Q: What does PBE+U give for monoclinic FeRb₃Si₂O₇ (C2/c)?
A: The V/N is 18.2 Å^3/atom.

Task: estimate the PET-MAD-S 1.6+D3(BJ) (machine-learned potential) result for rhombohedral SnPbSb₂ (R3m) (at 3 GPa).
Answer: V/N 36.2 Å^3/atom

Task: estimate the PET-OMat-S (machine-learned potential) result for YBaCuRuO5 (P4mm).
Answer: V/N 13.3 Å^3/atom

Task: estimate the DFT-PBEsol result for rock-salt ZrC (Fm-3m) (at 15 GPa).
Answer: V/N 12.0 Å^3/atom
Experiment gives ZrC (Fm-3m) at ambient pressure a volume of 12.98 Å³/atom (298 K, diffraction).

Task: estimate the Tersoff (force field) result for 51R-SiC (R3m) ((0001)-plane biaxial strain: +3%).
Answer: V/N 10.6 Å^3/atom
When unstrained SiC (51-layer polytype, R3m) is measured, the volume is 10.34 Å³/atom (diffraction).

Task: estimate the Tersoff (force field) result for monoclinic CSi₇ (Cm).
Answer: V/N 17.1 Å^3/atom

Q: What does SevenNet-0 (machine-learned potential) give for Mo2Co3Ni3 (P4mm)?
A: The V/N is 11.8 Å^3/atom.

Q: What does DFT (r2SCAN) give for tetragonal Mn₂As (P4/nmm)?
A: The V/N is 15.7 Å^3/atom.
In the lab, it shows a volume of 14.86 Å³/atom (diffraction).

Task: estimate the GFN1-xTB (tight binding) result for 3R-WS₂ (at 0.5 GPa).
Answer: V/N 16.8 Å^3/atom
Experimentally, WS2 (R3m) at ambient pressure has a volume of 17.74 Å³/atom (diffraction).

Task: estimate the DFT-PBE result for rhombohedral Al₂MgAs₂ (R-3m).
Answer: V/N 21.9 Å^3/atom

Q: What does DFT-PBE give for Be3ZnO4 (Amm2) (+0.75% uniaxial strain along [010])?
A: The V/N is 8.7 Å^3/atom.

Task: estimate the rigid-ion Morse (force field) result for orthorhombic Ti₃SrCa₂O₉ (Amm2) (remark: doubtful).
Answer: V/N 11.6 Å^3/atom

Q: What does PET-OMAD-S (machine-learned potential) give for zinc-blende CdSe?
A: The V/N is 28.1 Å^3/atom.
When CdSe (P63mc) is measured, the volume is 28.05 Å³/atom (diffraction).

Q: What does DFT-PBE give for tetragonal ordered HgS₀.₅Se₀.₅ (P-4m2) (remark: doubtful)?
A: The V/N is 28.9 Å^3/atom.

Q: What does DFT (LDA) give for cubic Ru₃Ta (Pm-3m) (uniaxial [110] strain of +1%)?
A: The V/N is 14.0 Å^3/atom.

Q: What does DFT (r2SCAN) give for rhombohedral NbTaLiNaO₆ (R3)?
A: The V/N is 11.3 Å^3/atom.